Relaxed structures from a DFT study of interstitial K in Sc2O3 (Ia-3)

They can include metastable forms and reference structures, such as a clean host or a free molecule. Learned potentials proposed many of the starting structures, and made any amorphous part.

A periodic cell (KO48Sc32, net moment 1 μB), relaxed in HSE06:
81
Lattice="0 0 -9.8336 0 9.8336 0 9.8336 0 0" pbc="T T T"
Sc 4.861 4.911 -9.827
O 1.436 6.236 -8.963
O 3.53 1.287 -8.922
O 6.251 3.565 -8.935
O 8.508 8.5 -8.933
O 8.895 1.395 -8.57
O 0.926 3.545 -8.566
O 8.512 5.745 -8.557
O 1.398 8.991 -8.595
O 5.861 6.261 -8.478
O 4.009 8.435 -8.549
O 6.215 0.907 -8.437
O 3.599 3.959 -8.437
Sc 0.239 7.543 -7.926
Sc 4.883 2.416 -7.762
Sc 6.912 4.754 -7.476
Sc 2.822 0.034 -7.387
Sc 7.786 0.011 -7.354
Sc 2.079 4.938 -7.397
Sc 9.826 2.482 -7.047
Sc 4.896 7.366 -6.997
O 9.314 8.771 -6.472
K 8.304 6.688 -6.38
O 1.314 1.015 -6.335
O 8.512 4.029 -6.308
O 3.568 5.87 -6.319
O 0.927 6.327 -6.259
O 3.966 1.405 -6.235
O 5.822 3.493 -6.241
O 6.304 8.807 -6.203
O 8.422 1.354 -5.87
O 1.382 3.644 -5.872
O 3.526 8.569 -5.877
O 6.134 6.161 -5.767
Sc 4.921 0.07 -4.953
Sc 9.806 0.046 -4.937
Sc 2.442 2.112 -4.93
Sc 7.349 2.842 -4.924
Sc 4.839 4.9 -4.904
Sc 2.432 7.052 -4.936
Sc 0.07 4.83 -4.84
Sc 6.971 7.589 -4.445
O 6.296 1.335 -3.983
O 3.471 3.626 -3.954
O 8.469 6.172 -3.991
O 1.35 8.566 -3.994
O 3.607 0.973 -3.563
O 0.94 1.422 -3.639
O 8.874 3.521 -3.632
O 3.925 6.312 -3.637
O 8.421 8.847 -3.577
O 6.162 3.966 -3.536
O 1.282 5.871 -3.539
O 5.605 8.661 -3.499
Sc 4.888 2.468 -2.81
Sc 9.805 7.39 -2.843
Sc 2.112 0.011 -2.494
Sc 2.793 4.925 -2.461
Sc 7.661 4.954 -2.481
Sc 6.975 0.058 -2.441
Sc 9.822 2.477 -2.123
Sc 4.964 7.31 -2.101
O 8.533 0.946 -1.42
O 1.28 3.972 -1.42
O 3.623 8.922 -1.396
O 5.842 1.396 -1.288
O 3.952 3.53 -1.287
O 6.199 5.776 -1.271
O 8.881 6.314 -1.331
O 0.93 8.456 -1.339
O 1.379 1.305 -0.973
O 8.428 3.613 -0.956
O 3.534 6.199 -0.956
O 6.325 8.524 -0.928
Sc 9.831 0.034 -0.077
Sc 2.526 7.763 -0.092
Sc 7.375 2.091 -0.019
Sc 2.439 2.811 -0.011
Sc 9.81 4.915 -0.048
Sc 7.388 6.98 -0.004
Sc 4.934 9.804 -0.002

A periodic cell (KO48Sc32, charge +1), relaxed in DD-RSH-CAM:
81
Lattice="0 0 -9.8336 0 9.8336 0 9.8336 0 0" pbc="T T T"
Sc 4.929 9.821 -9.821
O 6.216 3.546 -8.991
O 3.527 1.296 -8.906
O 1.387 6.266 -8.922
O 8.518 8.482 -8.889
O 8.886 1.384 -8.56
O 0.938 3.554 -8.56
O 8.453 5.675 -8.629
O 3.6 3.979 -8.465
O 5.859 6.231 -8.484
O 3.992 8.448 -8.541
O 1.37 8.992 -8.534
O 6.21 0.924 -8.448
Sc 4.863 2.421 -7.762
Sc 0.228 7.574 -7.841
Sc 6.908 4.69 -7.573
Sc 2.836 0.032 -7.375
Sc 7.761 0.023 -7.361
Sc 2.087 4.94 -7.397
Sc 9.829 2.473 -7.049
Sc 4.891 7.361 -6.989
K 8.318 6.432 -6.432
O 1.307 0.978 -6.316
O 5.827 3.528 -6.266
O 8.511 3.977 -6.325
O 3.577 5.869 -6.307
O 9.075 8.629 -6.296
O 3.969 1.396 -6.22
O 0.938 6.325 -6.238
O 6.267 8.888 -6.231
O 8.441 1.339 -5.869
O 1.377 3.637 -5.867
O 3.532 8.559 -5.863
O 6.12 6.293 -5.678
Sc 4.883 0.061 -4.92
Sc 9.831 0.05 -4.929
Sc 2.447 2.119 -4.92
Sc 7.353 2.828 -4.94
Sc 4.865 4.927 -4.918
Sc 2.442 7.048 -4.919
Sc 0.088 4.827 -4.828
Sc 7.175 7.839 -4.688
O 6.284 1.315 -3.979
O 3.496 3.629 -3.966
O 8.423 6.238 -3.977
O 1.362 8.56 -3.978
O 0.95 1.418 -3.63
O 8.883 3.538 -3.636
O 6.189 3.977 -3.554
O 3.938 6.316 -3.609
O 3.611 0.961 -3.547
O 1.279 5.866 -3.539
O 5.757 8.533 -3.546
O 8.482 8.921 -3.529
Sc 4.901 2.478 -2.816
Sc 9.809 7.396 -2.828
Sc 2.099 0.015 -2.478
Sc 2.796 4.919 -2.469
Sc 7.7 4.919 -2.474
Sc 6.988 0.052 -2.421
Sc 9.829 2.468 -2.119
Sc 4.883 7.374 -2.08
O 8.529 0.946 -1.396
O 1.286 3.965 -1.419
O 6.189 5.862 -1.384
O 3.619 8.906 -1.389
O 5.842 1.389 -1.297
O 3.954 3.547 -1.304
O 8.88 6.306 -1.339
O 0.936 8.465 -1.315
O 1.368 1.304 -0.961
O 8.433 3.608 -0.978
O 3.519 6.219 -0.947
O 6.301 8.54 -0.925
Sc 9.829 0.033 -0.061
Sc 9.821 4.917 -0.05
Sc 2.495 7.761 -0.053
Sc 7.374 2.079 -0.032
Sc 2.438 2.816 -0.014
Sc 4.855 4.92 -0.033
Sc 7.388 6.988 -0.024

A periodic cell (KO48Sc32, charge -1), relaxed in DD-RSH-CAM:
81
Lattice="0 0 -9.8336 0 9.8336 0 9.8336 0 0" pbc="T T T"
Sc 0.002 4.886 -9.817
Sc 4.97 4.978 -9.832
Sc 2.474 7.698 -9.783
O 3.525 1.335 -8.894
O 6.286 3.645 -8.897
O 1.399 6.143 -8.896
K 1.072 1.076 -8.767
O 8.399 8.538 -8.799
O 0.947 3.525 -8.504
O 3.638 4.01 -8.486
O 8.543 5.85 -8.467
O 5.853 6.302 -8.529
O 4.024 8.458 -8.5
O 6.143 0.943 -8.441
O 8.652 1.569 -8.422
O 1.413 8.654 -8.275
Sc 4.909 2.46 -7.732
Sc 0.002 7.345 -7.685
Sc 7.698 0.057 -7.365
Sc 2.107 4.909 -7.378
Sc 7.014 4.948 -7.403
Sc 2.934 9.717 -7.251
Sc 4.958 7.349 -7.013
Sc 9.717 2.59 -6.904
O 1.336 0.945 -6.316
O 3.624 5.851 -6.298
O 6.217 8.903 -6.284
O 4.01 1.353 -6.203
O 5.851 3.542 -6.217
O 8.509 4.049 -6.247
O 0.943 6.286 -6.194
O 8.894 8.466 -6.234
O 6.306 6.213 -5.862
O 8.46 1.339 -5.814
O 1.354 3.637 -5.829
O 3.592 8.508 -5.791
Sc 0.023 0.001 -4.952
Sc 4.978 0.007 -4.871
Sc 2.461 2.106 -4.93
Sc 7.349 2.825 -4.882
Sc 4.918 4.918 -4.921
Sc 0.008 4.968 -4.861
Sc 2.437 7.014 -4.891
Sc 7.394 7.75 -4.939
O 6.302 1.309 -3.986
O 3.543 3.623 -3.988
O 8.429 6.236 -3.961
O 1.372 8.542 -3.99
O 0.943 1.398 -3.696
O 8.526 8.963 -3.681
O 3.647 0.942 -3.554
O 8.904 3.554 -3.623
O 3.977 6.305 -3.625
O 5.879 8.429 -3.602
O 6.214 3.976 -3.534
O 1.31 5.852 -3.538
Sc 4.948 2.436 -2.825
Sc 9.693 7.456 -2.763
Sc 2.156 0.002 -2.495
Sc 2.826 4.957 -2.491
Sc 7.751 4.899 -2.446
Sc 7.078 9.692 -2.382
Sc 0.058 2.474 -2.141
Sc 4.901 7.393 -2.09
O 8.54 1.039 -1.437
O 1.34 4.024 -1.38
O 6.238 5.878 -1.411
O 3.606 8.893 -1.374
O 5.851 1.372 -1.297
O 4.05 3.592 -1.331
O 8.964 6.157 -1.314
O 1.041 8.399 -1.303
O 1.569 1.414 -1.187
O 8.466 3.604 -0.946
O 3.556 6.216 -0.936
O 6.158 8.524 -0.875
Sc 9.394 9.389 -0.447
Sc 2.591 2.934 -0.122
Sc 7.457 7.077 -0.147
Sc 4.887 0.021 -0.004
Sc 7.345 2.155 -0.003

A periodic cell (KO48Sc32, net moment 1 μB), relaxed in DD-RSH-CAM:
81
Lattice="0 0 -9.8336 0 9.8336 0 9.8336 0 0" pbc="T T T"
Sc 4.864 4.909 -9.83
O 1.427 6.242 -8.958
O 3.535 1.292 -8.917
O 6.246 3.563 -8.929
O 8.514 8.499 -8.933
O 8.893 1.391 -8.568
O 0.929 3.552 -8.562
O 8.506 5.751 -8.559
O 1.399 8.986 -8.597
O 5.86 6.254 -8.476
O 4.006 8.442 -8.548
O 6.216 0.912 -8.444
O 3.597 3.959 -8.444
Sc 0.237 7.547 -7.921
Sc 4.883 2.418 -7.756
Sc 6.912 4.755 -7.476
Sc 2.824 0.033 -7.388
Sc 7.784 0.013 -7.356
Sc 2.083 4.939 -7.396
Sc 9.828 2.481 -7.047
Sc 4.895 7.366 -6.999
O 9.304 8.768 -6.475
K 8.307 6.683 -6.38
O 1.319 1.016 -6.331
O 8.508 4.025 -6.305
O 3.568 5.871 -6.311
O 0.928 6.324 -6.263
O 3.966 1.397 -6.235
O 5.826 3.5 -6.242
O 6.3 8.808 -6.202
O 8.432 1.354 -5.872
O 1.375 3.643 -5.872
O 3.529 8.563 -5.879
O 6.134 6.168 -5.771
Sc 9.812 0.041 -4.942
Sc 4.915 0.064 -4.945
Sc 2.443 2.116 -4.93
Sc 7.35 2.834 -4.924
Sc 4.846 4.906 -4.899
Sc 2.432 7.048 -4.934
Sc 0.065 4.833 -4.845
Sc 6.979 7.589 -4.449
O 6.289 1.334 -3.981
O 3.481 3.626 -3.955
O 8.478 6.176 -3.994
O 1.346 8.56 -3.991
O 3.603 0.977 -3.566
O 0.94 1.416 -3.639
O 8.873 3.529 -3.633
O 3.92 6.307 -3.632
O 8.423 8.844 -3.576
O 6.168 3.961 -3.541
O 1.283 5.868 -3.547
O 5.618 8.659 -3.5
Sc 4.889 2.469 -2.811
Sc 9.807 7.387 -2.838
Sc 2.11 0.012 -2.494
Sc 2.79 4.925 -2.462
Sc 7.658 4.957 -2.482
Sc 6.978 0.057 -2.441
Sc 9.82 2.478 -2.127
Sc 4.962 7.313 -2.103
O 8.53 0.95 -1.413
O 1.28 3.971 -1.413
O 3.619 8.92 -1.39
O 5.845 1.391 -1.292
O 3.949 3.534 -1.291
O 6.2 5.779 -1.265
O 8.876 6.308 -1.332
O 0.934 8.463 -1.341
O 1.372 1.311 -0.975
O 8.432 3.612 -0.959
O 3.539 6.202 -0.958
O 6.316 8.523 -0.931
Sc 0 0.035 -0.077
Sc 2.525 7.761 -0.09
Sc 7.373 2.093 -0.019
Sc 2.438 2.812 -0.012
Sc 9.807 4.915 -0.045
Sc 7.385 6.984 -0.004
Sc 4.932 9.806 -0.002
